{"compound": "monoclinic S3Ti", "space_group": "P2_1/m", "system": "[010], [001] shear strain component = +3%", "observed": "unstrained S3Ti (P21/m): optical gap 1.0 eV (rounded literature value)", "method": "GLLB-SC", "theoretical minimum vertical band gap [eV]": 0.718}
{"compound": "orthorhombic CdMg4S3Te2", "space_group": "Imm2", "method": "r2SCANh", "theoretical minimum vertical band gap [eV]": 2.623}